Calculated properties

Compound, Symmetry, System, observed, Functional, Result
RhCuAl2, Pmm2, -, -, DFT-PBEsol, electronic density of states near the Fermi level (within about 0.4 eV) 0.314 states/eV per atom
GaBP2, R3m, "neutral P-on-Ga antisite defect, supercell size: 28 atoms", -, DFT-r2SCAN, mean radial shift ⟨Δr⟩ of the defect's first neighbours (negative if inward) 0.036 Å; largest displacement magnitude among host-lattice atoms 0.230 Å
BaSiN2, Cmce, "(001) surface, 3.8 Å film", "bulk BaSiN2 (Cmce): optical gap 4.1 eV (roughly, at an unstated temperature)", HSE06@PBE, "calculated direct gap Eg,dir 2.402 eV"
α-tin(II) oxide, P4/nmm, "2D sheet, layer count 5", -, DFT (LDA), electronic density of states near the Fermi level (within about 0.2 eV) 0.036 states/eV per atom
theta-aluminum(III) oxide(1 0 0), -, film thickness 11.5 Å, -, DFT-PBEsol, mean distance to the closest neighbouring atom 1.791 Å; separation of the film's two opposite outermost atomic planes 9.616 Å; minimum nearest-neighbour distance 1.755 Å
NbVO5, Pmn21, -, -, DFT-PBE, unit cell dimension a 3.721 Å; unit-cell parameter b 4.088 Å; c lattice constant 12.43 Å; density ρ 3.933 g/cm³; mean distance to the closest neighbouring atom 1.773 Å; minimum nearest-neighbour distance 1.603 Å
zinc-blende SiGe(1 1 0), -, 15.8 Å layer with hydrogen surface passivation, -, DFT-PBE, nucleus-to-nucleus film thickness excluding hydrogen atoms 13.79 Å; smallest separation between two non-hydrogen atoms 2.403 Å
MgZnO2(11-20), P3m1, film thickness 9.8 Å, -, DFT-PBEsol, mean distance to the closest neighbouring atom 1.929 Å; separation of the film's two opposite outermost atomic planes 8.235 Å; minimum nearest-neighbour distance 1.869 Å